Simulation summary

| compound | space group | experimental value | method | average volume per atom [Å³ per atom] |
|---|---|---|---|---|
| CeCu2Zn3 | P6/mmm | volume = 16.45 Å³/atom (diffraction) | r²SCAN | 16.4 |
| YNiGa$_4$ | Cmcm | - | r²SCAN | 16.8 |
| SrGaSn | P6$_3$/mmc | volume = 27.91 Å³/atom (diffraction) | rev-vdW-DF2 | 28.2 |
| Y$_2$S$_3$ | C2/m | Y2S3 (P21/m): volume = 23.57 Å³/atom (293 K, diffraction) | r²SCAN | 25.6 |
| NaAg3O4 | P2/m | - | r²SCAN | 13.0 |
| MnIrBr6 | R-3 | - | r²SCAN | 25.7 |
| BiAsO4 | P21/c | volume = 13.35 Å³/atom (diffraction) | r2SCAN+rVV10 | 13.3 |
| W$_5$Ge$_3$ | I4/mcm | - | r²SCAN | 15.3 |
| NaPrPb | P6$_3$/mmc | - | r²SCAN | 30.1 |
| Zr$_4$C$_3$O | C2/m | - | r²SCAN | 12.8 |
| K$_2$MoF$_6$ | P$\bar{3}$m1 | - | r2SCAN+U | 15.1 |
| TiMoAs$_2$ | P$\bar{3}$m1 | - | r²SCAN | 16.5 |
| Ho2Co12Si7 | P-6 | - | r²SCAN | 12.3 |
| Nd4AsTe3 | Cmmm | - | r2SCAN+rVV10 | 30.7 |
| wolframite NiWO$_4$ | - | volume = 10.65 Å³/atom (diffraction) | r2SCAN+U | 10.7 |
| CaZr4O9 | C2/m | - | r²SCAN | 12.4 |
| Sr$_4$GeN$_4$ | C2/c | - | r²SCAN | 18.2 |
| ScMn$_4$Ga$_4$Al$_4$ | I4/mmm | - | r²SCAN | 15.1 |
| MgCd$_7$O$_8$ | P3m1 | - | HSE | 15.7 |
| KSc2F7 | Cmmm | - | r²SCAN | 14.0 |
| In$_6$WO$_{12}$ | R$\bar{3}$ | volume = 12.19 Å³/atom (diffraction) | HSE | 12.3 |
| I-Cu$_2$WS$_4$ | - | - | r2SCAN+rVV10 | 21.0 |
| Ni$_3$Au$_4$ | I4/mmm | - | r²SCAN | 14.5 |
| TlBa$_2$FeO$_5$ | Cmc2$_1$ | - | r2SCAN+U | 16.4 |
| Ca2Al2Se5 | P-3m1 | - | r2SCAN+rVV10 | 25.7 |
| Cu2ZnSnTe3Se | Cm | - | r²SCAN | 27.2 |
| Ca2Hf7O16 | R-3 | volume = 12.21 Å³/atom (diffraction) | r²SCAN | 12.2 |
| ZrBi | Cmcm | volume = 24.80 Å³/atom (293 K, diffraction) | r²SCAN | 25.4 |
| Cu$_2$CdGeS$_4$ | I$\bar{4}$2m | Cu2CdGeS4 (Pmn21): volume = 19.85 Å³/atom (diffraction) | HSE | 20.1 |
| K$_2$Pd$_2$Sn | P$\bar{3}$m1 | - | r2SCAN+rVV10 | 36.1 |
| La$_3$GaO$_6$ | Cmc2$_1$ | - | HSE | 15.7 |
| Ti$_5$InSb$_2$ | I4/mcm | - | r²SCAN | 18.6 |